{"formula": "ordered Hf0.5Zr0.5O2", "sg": "P-4m2, no. 115", "case": "neutral Zr(i), biaxially strained by -1% in the (001) plane, cell of 24 atoms", "xc": "HSE06@PBE", "theoretical largest eigenvalue gap in the neighborhood of the Fermi level [eV]": 3.018, "theoretical HOMO-LUMO gap [eV]": 1.625}
{"formula": "MgZn5O6", "sg": "P3m1, no. 156", "case": "N(O) (site 3 of 6), 5.56% N-doped", "xc": "DFT (PBEsol)", "theoretical largest eigenvalue gap in the neighborhood of the Fermi level [eV]": 0.923, "theoretical HOMO-LUMO gap [eV]": 0.000}
{"formula": "ordered CdS0.5Te0.5", "sg": "R3m, no. 160", "case": "neutral H(i), supercell of 28 atoms", "xc": "PBE+D4", "theoretical largest eigenvalue gap in the neighborhood of the Fermi level [eV]": 0.353, "theoretical HOMO-LUMO gap [eV]": 0.000}
{"formula": "HfSe2", "case": "neutral V(Se) in a sheet, supercell of 36 atoms", "xc": "hybrid DFT (HSE06)", "theoretical largest eigenvalue gap in the neighborhood of the Fermi level [eV]": 1.250, "theoretical HOMO-LUMO gap [eV]": 0.102, "largest atomic spin magnetic moment [μ_B]": 0.000}
{"formula": "chalcopyrite ZnGeP2", "sg": "I-42d", "case": "Al substituting for Ge, 1 in 8", "xc": "DFT (LDA)", "theoretical largest eigenvalue gap in the neighborhood of the Fermi level [eV]": 1.072, "theoretical HOMO-LUMO gap [eV]": 0.000, "lab value": "undoped ZnGeP2 (I-42d): band gap = 2.0 eV (single crystal, absorption edge and electroreflectance)"}
{"formula": "TiO2", "sg": "P6222", "xc": "hybrid DFT (HSE06)", "theoretical largest eigenvalue gap in the neighborhood of the Fermi level [eV]": 5.048, "theoretical HOMO-LUMO gap [eV]": 5.048, "lab value": "TiO2 (TiO2(B)): band gap = 3.0 eV (n-type)"}
{"formula": "ordered W0.75Mo0.25Se1.25Te0.75", "sg": "P3m1, no. 156", "case": "neutral V(Te) (site 1 of 3), supercell of 36 atoms", "xc": "DFT (LDA)", "theoretical largest eigenvalue gap in the neighborhood of the Fermi level [eV]": 0.465, "theoretical HOMO-LUMO gap [eV]": 0.465}
{"formula": "H4NF", "sg": "P63mc, no. 186", "case": "Si(N), site fraction 1/6", "xc": "LAK", "theoretical largest eigenvalue gap in the neighborhood of the Fermi level [eV]": 4.571, "theoretical HOMO-LUMO gap [eV]": 0.000}